Computed values

At the PBEsol level, W [Im-3m] shows a V/N of 15.7 Å^3/atom. As measured, W (Im-3m) has a volume of 15.85 Å³/atom (diffraction).
According to PBEsol, the (100) surface of monoclinic Sc₅InN₆ [C2/m] (14.3 Å thick film) has a CBM depth below vacuum of 3.37 eV.
According to r2SCAN, neutral S on the Cu site (SCu) in rhombohedral copper chromium disulfide (CuCrS₂) [R3m] (28-atom host supercell) has a net μ_spin per cell of 20 Bohr magnetons and a maximum site-projected spin moment of 3.000 Bohr magnetons.
At the PBE level, rhombohedral ordered Mg₀.₅Hg₀.₂₅Zn₀.₂₅Te [R3m] shows a mh* (harmonic average over directions) of 0.177 m_e, a modulus of rigidity (Hill average) of 14.07 GPa, a VRH Young's modulus of 37.32 GPa, an elastic stiffness constant C11 of 57.39 GPa and an elastic stiffness constant C12 of 25.54 GPa.
According to LDA, the (110) surface of Heusler MnRh₂Sn [Fm3̄m] (4.4 Å thick film) has a net magnetic moment μ of 1.09 μB/atom.
According to r2SCAN, the (110) surface of tetragonal ordered Mg₀.₇₅Zn₀.₂₅O [P4/mmm] (8.5 Å thick film) (remark: doubtful: it includes the strain energy of another functional's geometry) has a surface energy per unit area of 1.02 J/m^2.
According to PBE, the (001) surface of HfZr2N3 [I4/mmm] (6.9 Å film) has a calculated band gap of 0.00 eV.
According to PET-OMAD-S (machine-learned potential), monoclinic GeHfSiN₄ [Pm] has a ΔHf of -0.94 eV/atom.
At the r2SCAN level, 6R-tantalum(IV) sulfide [R3m] shows a N(E) within ~0.4 eV of EF of 0.497 states/eV per atom.
According to MACE-MPA-0 (machine-learned potential), TiSnSe4 [Imma] has a V/N of 26.0 Å^3/atom.
According to vdW-DF-cx, orthorhombic Ga₃AsSb₂ [Cmc2₁] (remark: doubtful: it includes the strain energy of another functional's geometry) has a ΔHf of -0.14 eV/atom.
According to PBE, the (112̄0) surface of rhombohedral PbGeCSi [R3m] (3.9 Å thick film) has an ionization potential (IP) of 4.73 eV.
According to HSE06@PBE, a N substitutional on O (NO) (next to 1 Cd, 2 Mg and 1 Zn) in monoclinic ordered Mg₀.₂₅Cd₀.₂₅Zn₀.₅O [Pm] (1 of 16 replaced) has a calculated energy gap between occupied and unoccupied states of 1.574 eV, a net μ_spin per cell of 1 Bohr magnetons and a maximum site-projected spin moment of 0.208 Bohr magnetons.
According to LAK, the (010) surface of SnSiO4 [Pc] (16.0 Å film) has an ionization potential (IP) of 8.74 eV.
At the revPBE level, rhombohedral ordered Na₀.₅Li₀.₅TaO₃ [R3] (remark: doubtful: it includes the strain energy of another functional's geometry) shows a ΔHf of -2.70 eV/atom.
At the PBE level, a vanadium substitutional on Ti in geikielite (magnesium metatitanate) (1 of 8 replaced) shows a length of lattice vector a of 5.084 Å, a unit-cell parameter c of 14.00 Å, a mean dopant–neighbour distance over the 3 closest atoms of 1.853 Å and a relative change in volume per atom of -0.363 %.
According to PBE, NbZrTi2Si4 [Pm] has a N(E) within ~0.4 eV of EF of 0.446 states/eV per atom.
According to PBEsol, the (100) surface of tetragonal SrPd₂Ge₂ [I4/mmm] (6.6 Å thick film) has a workfunction of 3.72 eV.
At the WC level, the (100) surface of monoclinic Pt₂Pd₃ [C2/m] (12.1 Å thick film) shows a N(E) within ~0.2 eV of EF of 2.035 states/eV per atom.
At the PBE level, the (010) surface of monoclinic ordered HgS₀.₅Se₀.₅ [Cm] (8.5 Å thick film) shows an ionization potential (IP) of 5.49 eV.
At the r2SCAN level, neutral interstitial H (Hᵢ) in orthorhombic ordered NiGe₀.₅Si₀.₅ [Pmm2] (32-atom cell, chemical potentials of the pure elements) (remark: doubtful: it includes the strain energy of another functional's geometry) shows a formation enthalpy of 0.54 eV.
At the PBE+D3(BJ) level, P substituting for Se in MoVS3Se [P3m1] (1 in 4) shows a ΔE_sub of 1.28 eV.
According to PBEsol, P substituting for C in TiHfCN [R3m] (1 in 7) has a length of lattice vector a of 3.164 Å, a unit-cell parameter c of 15.38 Å, a mean dopant–neighbour distance over the 6 closest atoms of 2.392 Å and a relative change in volume per atom of 3.465 %.
At the LDA level, the (010) surface of Si2CGe [Cm] (8.6 Å film) shows a CBM depth below vacuum of 4.89 eV.
At the WC level, the (010) surface of orthorhombic titanium monosilicide (TiSi) [Cmmm] (10.5 Å thick film) shows a workfunction of 3.69 eV.
At the PBE0@PBE level, a sheet of Al2Ga2Te2SeS (remark: doubtful) shows an ionization potential (IP) of 6.48 eV.
According to PBE+D3(BJ), a (112̄0) thin film of AgAl (roughly 9 Å in thickness, outermost Al sites occupied by Ga) has a workfunction of 4.05 eV.
According to PET-MAD-S 1.6 (machine-learned potential), the (001) surface of TiAl [C2/m] (17.3 Å film) has a surface energy per unit area of 2.65 J/m^2.
At the r²SCAN+rVV10 level, the (010) surface of orthorhombic zirconium diphosphide (ZrP₂) [Pnma] (3.5 Å thick film) shows a workfunction of 4.57 eV.
According to HSE06@PBE, the (001) surface of KNa2SbS4 [I-42m] (3.9 Å film) has a calculated lowest direct band-gap energy E_dir of 3.621 eV.
According to PBE, the (100) surface of orthorhombic In₂GaP₃ [Imm2] (6.1 Å thick film) has an ionization potential (IP) of 5.30 eV.
At the PET-OMAD-S+D3(BJ) (machine-learned potential) level, rhombohedral ordered Cd₀.₂Zn₀.₈Se₀.₆Te₀.₄ [R3m] shows a bulk modulus B0 of 57 GPa.